SbSeI (Pnma): theory against experiment

Formation energy: calculated: vdW-DF-cx -0.324 eV/atom; vdW-DF2 -0.313 eV/atom; hybrid DFT (HSE06) -0.341 eV/atom; DFT (PBE) -0.325 eV/atom; optB88-vdW -0.327 eV/atom; DFT (r2SCAN) -0.363 eV/atom; PBE0 -0.345 eV/atom; r²SCAN+rVV10 -0.366 eV/atom; HSEsol -0.351 eV/atom; r²SCAN-L -0.348 eV/atom; PET-OMat-S+D3(BJ) (machine-learned potential) -0.48 eV/atom; DFT-LDA -0.488 eV/atom; HSE06+D3 -0.351 eV/atom; HSE06, corrected for spin-orbit coupling -0.328 eV/atom | expt.: -77.31 kJ/mol, or -0.2671 eV/atom (formation enthalpy, powder, 298 K, electromotive force)
Volume: calculated: HSE06+D3 29.49 Å³/atom; HSEsol 31.27 Å³/atom; OFR2 31.57 Å³/atom; DFT (PBEsol) 30.87 Å³/atom; DFT (PBE) 36.13 Å³/atom; r²SCAN+D4 32.5 Å³/atom; r²SCANh 33.81 Å³/atom; DFT (r2SCAN) 33.91 Å³/atom; DFT-LDA 29.44 Å³/atom; MS2 32.82 Å³/atom; hybrid DFT (HSE06) 33.96 Å³/atom; PBE0 34.57 Å³/atom; r²SCAN-L 33.97 Å³/atom; r²SCAN+D3(BJ) 32.08 Å³/atom | expt.: 31.15 Å³/atom (diffraction)
Band gap: calculated: DFT (PBEsol) 1.25 eV; r²SCAN with spin-orbit coupling, on the r²SCAN+rVV10 structure 1.49 eV; GW (G0W0@PBEsol) 1.92 eV; LAK, on the r²SCAN+rVV10 structure 1.81 eV; hybrid DFT (HSE06) 1.99 eV; QSGW, on the r²SCAN+rVV10 structure 2.41 eV; DFT (PBE) 1.38 eV; DFT-LDA 1.20 eV; DFT (r2SCAN) 1.66 eV; GW (G0W0@r²SCAN) 2.17 eV; TASK, on the r²SCAN+rVV10 structure 2.12 eV; G0W0@r²SCAN, plus r²SCAN's shift by spin-orbit coupling, on the r²SCAN+rVV10 structure 2.02 eV; RPBE 1.14 eV; mBJ, on the r²SCAN+rVV10 structure 1.76 eV | expt.: 1.66 eV; 1.7 eV (single crystal, indirect); 1.71 eV
Density: calculated: HSE06+D3 6.15 g/cm³; PBE+D3(BJ) 5.907 g/cm³; r²SCAN+D4 5.57 g/cm³; optB86b-vdW 5.72 g/cm³; rev-vdW-DF2 5.69 g/cm³; r²SCAN+rVV10 5.66 g/cm³; DFT (r2SCAN) 5.03 g/cm³; PBE+D3 5.89 g/cm³; DFT (PBE) 5 g/cm³; r²SCAN+D3(BJ) 5.653 g/cm³; DFT (PBEsol) 5.442 g/cm³ | expt.: 5.88 g/cm³ (298 K, X-ray); 5.8 g/cm³ (single crystal)